crystal & symmetry & case & method & remark & formation energy from the elements [eV atom⁻¹] & lab value \\
\hline
TiAl$_2$SrO$_6$ & P4/mmm, tetragonal & - & optB88-vdW & doubtful: it includes the strain energy of another functional's geometry & -2.99 & - \\
AlGaBN$_3$ & P3m1, trigonal & - & optB88-vdW & doubtful: it includes the strain energy of another functional's geometry & -1.06 & - \\
PdZr3Ni2Si3 & P3m1 & - & GGA-PBE & - & -0.46 & - \\
β-silicon nitride & - & started as P63/m & PW91 & - & -1.25 & formation enthalpy -828 kJ/mol (powder, 298.15 K, fluorine combustion calorimetry) \\
Ni$_9$CoFeMn & P4mm, tetragonal & - & GGA-PBEsol & - & -0.05 & - \\
ordered NbS$_{0.75}$SeTe$_{0.25}$ & P3m1, trigonal & - & r²SCAN & doubtful: it includes the strain energy of another functional's geometry & -0.99 & - \\
ordered W$_{0.5}$Mo$_{0.5}$SSe & P$\bar{6}$m2, hexagonal & - & optB88-vdW & - & -0.82 & - \\
NiMnAs & Pnma, orthorhombic & - & GGA-PBE & - & -0.24 & - \\
CoFeF$_4$ & Cmmm, orthorhombic & - & GGA-PBE & - & -1.82 & - \\
Bi$_4$N$_3$F$_3$ & C2/m, monoclinic & - & PBE+rVV10L & doubtful: it includes the strain energy of another functional's geometry & -0.64 & - \\
Ti$_2$Gd$_6$B$_5$ & R$\bar{3}$m, rhombohedral & - & PBE+U & - & 0.14 & - \\
Mo$_3$VN$_4$ & P$\bar{3}$m1, trigonal & - & PET-OMat-S (machine-learned potential) & - & -0.66 & - \\